First-principles data

Q: What does PBEsol give for hexagonal TaScSbP (space group P6̄m2) (+2.4% [11̄00] uniaxial strain)?
A: The atomic volume is 19.4 Å³ per atom.

Q: What does PBE+D3(BJ) give for rhombohedral antimony telluride (space group R3̄m)?
A: The atomic volume is 31.4 Å³ per atom.
Experimentally, it has a volume of 31.97 Å³/atom (302 K, diffraction).

Task: estimate the PBE result for spinel Ti₂MgO₄ (-1.6% biaxial strain parallel to (001)).
Answer: atomic volume 11.0 Å³ per atom

Q: What does PET-MAD-S 1.6 (machine-learned potential) give for cubic PbCdCs₂F₆ (space group Fm3̄m)?
A: The atomic volume is 20.0 Å³ per atom.